Compound, Space group, Case, Theory, Volume [Å3/atom], experiment
ordered Ta2.5Nb1.5Pt, Amm2, -, PBEsol, 17.0, -
Cu2 Ge1 Te4 Zn1, I-42m, -, r2SCAN, 27.2, -
Hf1 Mn1 Nb2, Immm, -, r2SCAN, 16.9, -
Al1 Bi1 O6 Sr2, I4/m, -, PBEsol, 12.5, -
chalcopyrite GaAs0.5Sb0.5, -, -, PBEsol, 25.4, -
cubic perovskite CsMgCl3, Pm-3m, -, PET-OMAD-S (machine-learned potential), 25.4, -
PbGe2Si3N8, R-3m, -, PBEsol, 10.0, -
Cd5S4Se, R3m, -, B3LYP, 27.3, -
layered hexagonal MgMoN2, -, +2% biaxial strain in the (0001) plane, r2SCAN, 10.0, "unstrained MgMoN2 (P63/mmc): volume = 9.68 Å³/atom (298 K, diffraction)"
Ca1 Ga3, Pm-3m, -, r2SCAN, 19.8, -
Cu1 Hf2 Sb3, P-4m2, -, r2SCAN, 21.7, volume = 22.03 Å³/atom (diffraction)
TaMoVCrC2, P4mm, -, PET-OMat-S (machine-learned potential), 11.6, -